Calculated properties

Formula & Space group & Case & Theory & Volume [Å³ per atom] & observed \\
\hline
orthorhombic BaPdZn$_2$Al & Imm2 & at 2 GPa & GGA-PBEsol & 20 & - \\
trigonal TiPt$_2$S$_2$Se$_4$ & P3m1 & - & rVV10 & 21 & - \\
Sr3CaBr8 & I4/mmm & +3% uniaxial strain along [001] & WC & 32 & - \\
tetragonal WRuAl$_2$ & P4/mmm & - & MS-B86bl & 15 & - \\
cubic strontium yttrate (SrY$_2$O$_4$) & Fd-3m & - & r2SCAN+rVV10 & 17 & SrY2O4 (Pnma): volume 14.58 Å³/atom (diffraction) \\
orthorhombic WPd$_3$ & Fmmm & - & HSE & 15 & - \\
monoclinic SrTe$_2$ & C2/c & - & PET-OMat-S (machine-learned potential) & 37 & - \\
GaAlB2N4 & Pm & +1.5% biaxial strain in the (010) plane & LAK & 9 & - \\
orthorhombic Hg$_6$STe$_5$ & C222 & - & PET-OMAD-S (machine-learned potential) & 33 & - \\
tetragonal Sc$_2$S & P4/nmm & +1.5% biaxial strain in the (100) plane & HISS & 21 & - \\
cubic HfPdAgIn & F-43m & - & r²SCAN & 18 & - \\
Al2CS & P-4m2 & - & DFT-LDA & 15 & - \\
Fe8Co3Ni & C2/m & - & SevenNet-l3i5 (machine-learned potential) & 12 & - \\
orthorhombic Ag$_2$HgSiTeSe$_3$ & Pmn2$_1$ & - & DFT-LDA & 26 & - \\
M-type lutetium orthotantalate & - & - & HSE & 12 & LuTaO4 (P2/c): volume 11.92 Å³/atom (diffraction) \\
triclinic Ga$_3$SeS$_2$ & P-1 & - & r2SCAN+D3(BJ) & 23 & - \\